InGa3P4 [Amm2]
functional: HSE06
remark: doubtful: it includes the strain energy of another functional's geometry
energy of mixing from GaP and InP in the P42/mnm structure: 22.95 meV/atom

Zn [Fm$\bar{3}$m]
functional: vdW-DF3-opt2
volume: 14.5 Å³/atom
measured: Zn (P63/mmc): volume 15.21 Å³/atom (diffraction)

IrGe [Pnma]
functional: PET-OMat-S (machine-learned potential)
volume: 16.0 Å³/atom
measured: volume 15.37 Å³/atom (diffraction)

LiBiH$_6$ [P312]
functional: PET-MAD-S 1.6 (machine-learned potential)
volume: 10.9 Å³/atom

B$_4$P$_3$Sb [Amm2]
functional: HSE06
computed band gap: 1.09 eV

ScSbSe [P4/nmm]
functional: r2SCAN
resistivity from phonons at 300 K (in the basal plane): 11.16 μΩ cm
resistivity from phonons at 300 K (along c): 207.7 μΩ cm
electron-phonon coupling constant λ: 0.316
electrons' mean free path at 300 K: 10.31 nm

MnCo [Pmma], +0.5% isotropic strain within the (001) plane
functional: WC
density of states within about 0.2 eV of the Fermi level: 0.996 states/eV per atom
mean Fermi velocity: 2.772 10⁵ m/s

ZnCN$_2$ [R$\bar{3}$m]
functional: HSE06
computed band gap: 3.42 eV
measured: ZnCN2 (I-42d): band gap 4.32 eV (indirect gap)

SnN [P$\bar{6}$2m]
functional: r2SCAN
lowest optical phonon at the zone centre (negative if imaginary): 72.34 cm⁻¹

AgInSe$_2$ [R$\bar{3}$m], +0.75% isotropic strain within the (11$\bar{2}$0) plane
functional: PBEsol
volume: 21.8 Å³/atom
measured: unstrained AgInSe2 (I-42d): volume 27.00 Å³/atom (diffraction)

GdGaAl$_3$ [I4mm]
functional: PBEsol
remark: without LO-TO splitting
highest zone-center phonon frequency: 372 cm-1

CaMgS$_2$ [R$\bar{3}$m]
functional: HSE06
computed band gap: 3.80 eV

InGe$_2$NbO$_8$ [I$\bar{4}$m2]
functional: r2SCAN
volume: 11.4 Å³/atom

Fe$_6$Sn$_3$Si$_2$Ge [Immm]
functional: PBEsol
volume: 12.8 Å³/atom

VSi$_2$ [Cmcm], in the TiSi$_2$ lattice
functional: r2SCAN+rVV10
density of states within about 0.2 eV of the Fermi level: 0.487 states/eV per atom

MoPdNi$_2$Ge$_2$ [P4mm], under uniaxial strain of -0.5% in the [001] direction
functional: PBEsol
volume: 13.3 Å³/atom

Cs2ClBr [P4/mmm]
functional: PBEsol
volume: 44.0 Å³/atom

LiZrCu$_4$ [F$\bar{4}$3m], +4.5% shear deformation between [110] and [001]
functional: MS-PBEl
density of states within about 0.2 eV of the Fermi level: 0.564 states/eV per atom

GaAl$_4$N$_5$ [I$\bar{4}$]
functional: PET-MAD-S 1.6 (machine-learned potential)
elastic constant C44: 186.0 GPa
Poisson's ratio (Hill average): 0.230
Vickers hardness (empirical estimate): 19.31 GPa
longitudinal speed of sound in a polycrystal: 9.706 km/s
transverse speed of sound in a polycrystal: 5.749 km/s
elastic Debye temperature: 862.2 K

HfNb$_2$MoO$_6$ [R3]
functional: r2SCAN+D3(BJ)
net magnetic moment: 0.20 μB/atom

L21 HfAu$_2$In
functional: HISS
remark: doubtful
mean Fermi velocity: 10.32 10⁵ m/s

ZnMgS2 [P4/mmm]
functional: PBEsol
density of states within about 0.2 eV of the Fermi level: 0.169 states/eV per atom
mean Fermi velocity: 2.604 10⁵ m/s

NbWVC$_3$ [Amm2]
functional: HSE06
computed band gap: 0.00 eV

Mg$_2$VO$_3$ [C2/m]
functional: HSE06
computed band gap: 2.77 eV

TiAg [Pmma], -1.2% isotropic strain within the (010) plane
functional: r2SCAN
density of states within about 0.2 eV of the Fermi level: 0.752 states/eV per atom
mean Fermi velocity: 3.855 10⁵ m/s
spin polarisation near the Fermi level: -4.46 %
largest spin moment on one atom: 1.117 μB
energy relative to the unstrained cell: 2.223 meV/atom
mean in-plane stress, positive in tension: -1.896 GPa

BeZnSe2 [P3m1], -1.5% uniaxial strain along [0001]
functional: PBEsol
remark: without LO-TO splitting
highest zone-center phonon frequency: 517 cm-1

In$_2$PbCl$_2$Br$_2$ [C2/m]
functional: rVV10
bulk modulus: 21 GPa

WO2 [Fm-3m], -0.5% biaxial strain in the (001) plane
functional: PBEsol
lowest optical phonon at the zone centre (negative if imaginary): -181.2 cm⁻¹

ZrZnGa$_2$ [P4/mmm]
functional: PBEsol
volume: 16.2 Å³/atom

Hg$_2$Cd$_3$S$_3$Te$_2$ [R3m]
functional: PET-OMat-S (machine-learned potential)
elastic constant C44: 10.24 GPa
Poisson's ratio (Hill average): 0.360
longitudinal speed of sound in a polycrystal: 3.170 km/s
transverse speed of sound in a polycrystal: 1.484 km/s
elastic Debye temperature: 159.5 K

Fe$_3$Ge [Pm$\bar{3}$n]
functional: LDA
net magnetic moment: 1.68 μB/atom
measured: Fe3Ge (Ni3Sn type (D019), P63/mmc): saturation moment per atom 1.65 μB (extrapolated to 0 K)

Zr3Si [I4/mmm]
functional: PBEsol
density of states within about 0.2 eV of the Fermi level: 1.023 states/eV per atom
mean Fermi velocity: 3.100 10⁵ m/s
Drude plasma energy (mean over directions): 4.355 eV
Drude plasma energy (in the basal plane): 4.635 eV
Drude plasma energy (along c): 3.733 eV
resistivity times mean free path, ρλ (mean over directions): 11.06 10⁻¹⁶ Ω m²